DFT results

cubic Cr<sub>3</sub>Te [Fm-3m] was studied in DFT-LDA, where its magnetization M equals 0.2 μB/atom.
SnGeO4 [F-43m] (on the lattice of TiGeO4) was studied in DFT-LDA, where its calculated smallest direct gap equals 3.220 eV.
Within PET-OMat-S (machine-learned potential), rhombohedral CdGeP<sub>2</sub> [R3m] (biaxial ε<sub>∥</sub> = +1.5%, (0001) plane) is found to have an E(ε) − E(0) of 3.920 meV per atom and a mean in-plane stress σ<sub>∥</sub> (positive = tensile) of 1.695 GPa.
Within SevenNet-0+D3(BJ) (machine-learned potential), monoclinic SbTaBr<sub>8</sub> [P2/m] is found to have a formation energy per atom of -1.0 eV atom⁻¹.
Within PW91, a freestanding sheet of SnO (in the CdO lattice) is found to have an E<sub>vac</sub> − E<sub>CBM</sub> of 3.0 eV.
rock-salt SiC [Fm-3m] was studied in GFN1-xTB (tight binding), where its calculated smallest direct gap equals 6.025 eV. In experiments on SiC (cubic, F-43m), the smallest direct gap is 6.0 eV (300 K).
hexagonal Al<sub>3</sub>V<sub>3</sub>N<sub>8</sub> [P-6] (-0.8% uniaxial deformation along [1-100]) was studied in MACE-MPA-0 (machine-learned potential), where its mean atomic volume equals 13 A^3/atom.
monoclinic Au<sub>3</sub>InSn [P2/m] (in the Au<sub>3</sub>InBi lattice) was studied in DFT (PBE) (remark: doubtful: the k-mesh, or the interpolation on it, may be too coarse), where its D(E) averaged from about 0.2 eV below to about 0.2 eV above E<sub>F</sub> equals 0.305 states/eV per atom.
rhombohedral ScGa<sub>2</sub>AlO<sub>6</sub> [R3] was studied in MACE-MPA-0+D3(BJ) (machine-learned potential), where its mean atomic volume equals 10 A^3/atom.
Within DFT (PBE), Mg2TiGeO6 [R3] (+1% biaxial strain in the (0001) plane, other dimensions held) (remark: doubtful) is found to have a directionally averaged hole effective mass (harmonic mean) of 1.652 m_e.
rhombohedral MoAsI [R3m] (+2% uniaxial deformation along [1-100]) was studied in DFT-LDA, where its D(E) averaged from about 0.2 eV below to about 0.2 eV above E<sub>F</sub> equals 0.250 states/eV per atom, its Fermi velocity averaged over the Fermi surface equals 3.475 10⁵ m/s, its E(ε) − E(0) equals 3.749 meV per atom and its σ (uniaxial, tension positive) equals 2.623 GPa.
Within DFT (PBEsol), wurtzite InN [P6<sub>3</sub>mc] (biaxial ε<sub>∥</sub> = -3.6%, (11-20) plane) is found to have a perpendicular strain ε<sub>⊥</sub> along the (11-20) normal of 3.707 %.
Within rigid-ion Morse (force field), tetragonal rutile SnO<sub>2</sub> (at 5 gigapascals) is found to have a mean atomic volume of 12 A^3/atom. In the lab, SnO2 (P42/mnm) at ambient pressure shows a volume of 11.91 Å³/atom (diffraction).
trigonal HfTi<sub>2</sub>Mo<sub>3</sub>N<sub>6</sub> [P3m1] was studied in PET-OMat-S (machine-learned potential), where its mean atomic volume equals 10 A^3/atom.
Within DFT (PBEsol), Zr2TaC [P63/mmc] is found to have a theoretical density of 9.262 g/cm³, an average nearest-neighbor distance of 2.478 Å, an a of 3.181 Å, a lattice parameter c of 15.36 Å and a mean distance d<sub>avg</sub> of the 12 nearest atoms from the Ta site of 3.146 Å.
rhombohedral Pt<sub>4</sub>Pd [R-3m] (biaxial ε<sub>∥</sub> = -0.8%, (0001) plane) was studied in DFT (PBE), where its mean atomic volume equals 15 A^3/atom.
Within PBE+D3(BJ), In3GaSe3S [P3m1] (+1.5% biaxial strain in the (0001) plane) is found to have a perpendicular strain ε<sub>⊥</sub> along the (0001) normal of -0.973 %.
Within DFT (PBEsol), cubic BaSrTi<sub>2</sub>O<sub>6</sub> [Fm-3m] is found to have a calculated energy band gap of 1.8 eV. When Ba0.5Sr0.5TiO3 (alloy, Pm-3m) is measured, the optical gap is 3.96 eV (film).
orthorhombic VPtNi [Imm2] (-2% uniaxial deformation along [100]) was studied in MACE-MPA-0 (machine-learned potential), where its mean atomic volume equals 13 A^3/atom.
trigonal ordered AlSe<sub>0.75</sub>S<sub>0.25</sub> [P3m1] was studied in PBE+D3(BJ), where its electron band mass equals 0.68 m_e.
hexagonal ordered PtSb<sub>0.5</sub>As<sub>0.5</sub> [P-6m2] was studied in DFT (PBEsol) (remark: doubtful: the average over energy may be far from the value at the Fermi level itself, and can even change the other way), where its D(E) averaged from about 0.2 eV below to about 0.2 eV above E<sub>F</sub> equals 0.479 states/eV per atom.
Ni4SiGe3 [Pm] was studied in DFT (PBEsol), where its mean atomic volume equals 13 A^3/atom.
NbRu2Al [Fm-3m] was studied in SevenNet-l3i5 (machine-learned potential), where its mean atomic volume equals 15 A^3/atom. Experiment gives it a volume of 14.43 Å³/atom (diffraction).
Within r2SCAN meta-GGA, layered perovskite Sr<sub>2</sub>TiO<sub>4</sub> (biaxial ε<sub>∥</sub> = +1.5%, (100) plane) is found to have an E(ε) − E(0) of 5.412 meV per atom and a mean in-plane stress σ<sub>∥</sub> (positive = tensile) of 4.118 GPa.
SnGeSi2O8 [Amm2] was studied in WC, where its electron band mass equals 0.29 m_e.
ZrPtS4 [C2/m] was studied in rVV10, where its mean atomic volume equals 21 A^3/atom.
rhombohedral KO<sub>3</sub>Br [R3m] was studied in GW (G0W0 from PBE), where its calculated energy band gap equals 6.0 eV.
Within DFT (PBE), monoclinic Ga<sub>3</sub>Al<sub>3</sub>N<sub>5</sub>As [Cm] (biaxial ε<sub>∥</sub> = +1%, (010) plane) is found to have an a of 12.45 Å, a lattice parameter b of 3.269 Å, a lattice parameter c of 7.955 Å, a theoretical density of 4.636 g/cm³, an average nearest-neighbor distance of 1.992 Å and a shortest center-to-vertex distance in the Ga coordination polyhedron of 1.970 Å.
Within rev-vdW-DF2, trigonal HfSi<sub>3</sub>C<sub>2</sub>Ge<sub>2</sub> [P3m1] is found to have a D(E) averaged from about 0.2 eV below to about 0.2 eV above E<sub>F</sub> of 0.346 states/eV per atom.
cubic ordered Zn<sub>0.25</sub>Cd<sub>0.75</sub>Te [P-43m] was studied in Stillinger-Weber (force field), where its mean atomic volume equals 33 A^3/atom.
Within PET-OMAD-S (machine-learned potential), tetragonal ordered GaP<sub>0.5</sub>As<sub>0.5</sub> [P-4m2] (in the In<sub>2</sub>PAs lattice) is found to have a lowest zone-center optical phonon frequency (negative if imaginary) of 92.32 cm^-1.
tetragonal W<sub>8</sub>CoPtSi<sub>2</sub> [P422] was studied in DFT (PBEsol), where its theoretical density equals 16.88 g/cm³, its average nearest-neighbor distance equals 2.502 Å, its a equals 5.984 Å, its lattice parameter c equals 4.894 Å and its mean distance d<sub>avg</sub> of the 10 nearest atoms from the Pt site equals 2.574 Å.